PET-OMAD-S (machine-learned potential) gives C7GeSi6 (space group No. 160) a bulk modulus of 208 GPa.

HSE06@PBE gives C4CdN4S4Zn (space group No. 82) (+2.4% uniaxial strain along [001]) a calculated band gap of 4.82 eV.

In the lab, In (I4/mmm) shows a volume of 26.02 Å³/atom (diffraction). DFT (LDA) predicts that bct In has a volume of 24.7 Å³/atom.

DFT (PBE) predicts that AuS2Sb (space group No. 15) has a hole mass (harmonic mean over directions) of 1.306 m_e.

MACE-MPA-0 (machine-learned potential) gives MoTaTe4 (space group No. 164) (remark: doubtful: it includes the strain energy of another functional's geometry) an energy of formation of -0.33 eV/atom.

r2SCAN+D3(BJ) gives In4SSeTe2 (space group No. 156) a volume of 31.7 Å³/atom.

RPBE predicts that BiPd (space group No. 194) (+2.4% uniaxial strain along [1-100], other dimensions held) has a density of states within about 0.2 eV of the Fermi level of 0.499 states/eV per atom and a mean Fermi velocity of 8.312 10⁵ m/s.

Experiment gives Ga2Pt (Fm-3m) a volume of 17.21 Å³/atom (diffraction). rSCAN predicts that fluorite-type Ga2Pt has a volume of 17.4 Å³/atom.

r2SCAN0 gives Cd2MnTe4Zn (space group No. 8) (+3% uniaxial strain along [100]) a largest spin moment on one atom of 4.536 μB.

DFT (LDA) predicts that Al3As7Ga4 (space group No. 8) (-1.2% biaxial strain in the (100) plane) has a longest distance from As to its first shell of neighbours of 2.438 Å and a strain normal to the (100) plane of 0.696 %.

DFT (LDA) gives Co4CuNi3 (space group No. 47) a net moment of 1.03 μB/atom.

DFT (PBE) predicts that Ru2PtCuAl2 (space group P4/mmm) has an energy of formation of -0.41 eV/atom.